Computed values

When InAs (wurtzite, P63mc) is measured, the band gap is 0.44 eV (nanostructure, 300 K, polarized photocurrent spectroscopy). HSE06 predicts that wurtzite indium(III) arsenide in P63mc, no. 186 has a theoretical band gap of 0.5 eV.